crystal  symmetry  system  theory  result  observed
Al$_2$ZnSe$_4$  No. 82  -  PBEsol  c$_{44}$ 36.30 GPa; highest phonon frequency at q = 0 for the cell used in the calculation 373.0 cm⁻¹; Poisson's ratio (Voigt–Reuss–Hill average) 0.249; aggregate compressional wave velocity V$_P$ 4.191 km s⁻¹; transverse acoustic velocity v$_T$ in polycrystalline form 2.421 km s⁻¹; elastic Debye temperature θ$_D$ 279.1 K  -
fcc Ag  -  -  PBEsol  V/N 16.7 Å³/atom  volume 17.05 Å³/atom (293 K, diffraction)
LiC  No. 71  at 8 GPa  r2SCAN  V/N 10.0 Å³/atom  LiC (Immm) at ambient pressure: volume 11.99 Å³/atom (diffraction)
cubic Laves phase W$_2$Hf  -  -  PBEsol  λ$_{ep}$ 0.212; electron mean free path (EMFP) at room temperature 15.16 nm  -